AlGa₄InSb₆ (#8), biaxial ε_∥ = +1.5%, (001) plane by DFT-r2SCAN -> atomic volume 31 Å³/atom
SnHf₃O₈ (#215) by DFT-PBE -> atomic volume 11 Å³/atom
SrBaNBr (#160), under uniaxial strain of +1.2% in the [0001] direction by DFT-PBEsol -> atomic volume 26 Å³/atom
CuO (P63/mmc) by PBE+D3(BJ) -> atomic volume 13 Å³/atom; vs measured: CuO (C2/c): volume 9.85 Å³/atom (diffraction)
lithium niobite (LiNbO₂) (#164) by SevenNet-l3i5 (machine-learned potential) -> atomic volume 11 Å³/atom; vs measured: LiNbO2 (P63/mmc): volume 9.66 Å³/atom (diffraction)
ordered SnSe₀.₂₅Te₀.₇₅ (#123), biaxial ε_∥ = -4.5%, (001) plane by DFT-r2SCAN -> atomic volume 28 Å³/atom
Pb3HfTi2O9 (P-3m1), -3% biaxial strain in the (10-10) plane by MACE-MPA-0 (machine-learned potential) -> atomic volume 13 Å³/atom
VLi₈O₆ (#148) by SevenNet-0 (machine-learned potential) -> atomic volume 8 Å³/atom
Ti₂PbSrO₆ (#25), 16 GPa by optB88-vdW (remark: doubtful) -> atomic volume 11 Å³/atom
alpha-zinc orthovanadate, biaxial ε_∥ = +1.6%, (100) plane by SevenNet-0+D3(BJ) (machine-learned potential) -> atomic volume 12 Å³/atom
SrEuTi2O6 (Fm-3m), at 9 GPa by DFT-PBEsol -> atomic volume 11 Å³/atom
Fe₂Y₂O₃S₃ (#115) by CHGNet 0.3.0 (machine-learned potential) -> atomic volume 17 Å³/atom
Pb₃SSe₂ (#164) by DFT (LDA) -> atomic volume 24 Å³/atom
C15 LuFe2 (Fd-3m), no spin by DFT-PBE -> atomic volume 15 Å³/atom
BiSb₇Te₁₂ (#160), biaxial ε_∥ = +1%, (0001) plane by PBE+D3 -> atomic volume 33 Å³/atom
Ga₂La (#191) by DFT (LDA) -> atomic volume 23 Å³/atom; vs measured: volume 23.79 Å³/atom (diffraction)